Calculated properties

At the DFT-PBEsol level, cubic Ba2TiNbO6 in Fm-3m, cubic shows a resistivity ρ at 300 K of 15.7 uOhm cm.
According to DFT-PBEsol, tetragonal Zr4Cu3In in P4/mmm, tetragonal has a ΔEf of -0.15 eV/atom.
At the DFT-r2SCAN level, HgZn7Te8 in P3m1 shows a lowest ω_opt(Γ) (< 0 if imaginary) of 17.39 cm^-1, a direction-averaged lattice contribution to the thermal conductivity at 300 K of 3.349 W/(m·K), a phonon thermal conductivity κph in the plane normal to c at 300 K of 4.142 W/(m·K) and a Tr(κL)/3 at 300 K with zero isotopic mass variance of 3.446 W/(m·K).
According to DFT-r2SCAN, tetragonal PdFeOTe in P4/nmm, tetragonal (at p = 4.5 GPa) (remark: doubtful: this method may have relaxed the cell to another structure than the given one) has a density of states within about 0.2 eV of the Fermi energy of 0.457 states/eV per atom, a spin polarization around the Fermi energy of -30.36 % and a largest single-site spin moment (m_max) of 3.803 Bohr magnetons.
According to DFT-r2SCAN, trigonal CsKPbF6 in P3m1, trigonal (under biaxial strain of -3% in the (0001) plane) has an atomic volume of 17.7 Å³ per atom.
At the r2SCAN+D3(BJ) level, Na2PtI2Br4 in P-1 shows a mean shortest distance from Br to any other atom of 2.499 Å.
At the DFT-PBEsol level, rhombohedral RbScC2S6 in R-3, rhombohedral shows a directional harmonic mean hole mass ⟨1/mh*⟩⁻¹ of 1.202 m0, a shear modulus (VRH average) of 9.48 GPa, a polycrystalline Young's modulus (Hill) of 25.30 GPa, an elastic tensor component C11 of 47.78 GPa, an elastic tensor component C12 of 15.98 GPa and an elastic tensor component C13 of 18.45 GPa.
At the DFT-PBEsol level, Ag2NiO2 in R-3m shows a unit-cell edge length a of 2.861 Å, a unit-cell edge length c of 24.80 Å, a D_calc of 8.685 g/cm³ and a mean nearest-neighbour (NN) spacing of 2.195 Å. When it is measured, a = 2.915, c = 24.092 Å (diffraction).
At the SOGGA level, trigonal Sn4Ge7C in P3m1, trigonal shows a ΔEf of 0.36 eV/atom.
According to DFT-r2SCAN, TiNb2Cr in P4/mmm (on the lattice of TiV2Cr) (remark: without LO-TO splitting) has a highest-frequency Γ mode without LO–TO splitting of 339 cm^-1.
At the DFT-PBEsol level, Ba3SrNb2O9 in P-3m1 (+2% uniaxial strain along [11-20]) (remark: without LO-TO splitting) shows a highest-frequency Γ mode without LO–TO splitting of 817 cm^-1.
According to EAM (force field), Ti5MoCo4 in P4/mmm (+1.5% biaxial strain in the (110) plane) has a strain energy per atom of 4.775 meV/atom and an average of the two in-plane principal stresses (tension taken as positive) of 3.333 GPa.
According to PBEsol+SOC, orthorhombic SrInGaSe4 in I222, orthorhombic (remark: doubtful: it includes the strain energy of another functional's geometry) has a ΔEf of -0.98 eV/atom.
According to DFT-PBEsol, hexagonal CaAuAs in P-62m, hexagonal has an atomic volume of 20.4 Å³ per atom.
At the B1WC level, tetragonal PtSO4 (platinum(II) sulfate) in I-4, tetragonal shows a calculated smallest valence-to-conduction band gap at the same k-point of 3.471 eV.
According to PET-OMat-S (machine-learned potential), Ta2MoN3 in P-62c (remark: without LO-TO splitting) has a highest-frequency Γ mode without LO–TO splitting of 670 cm^-1.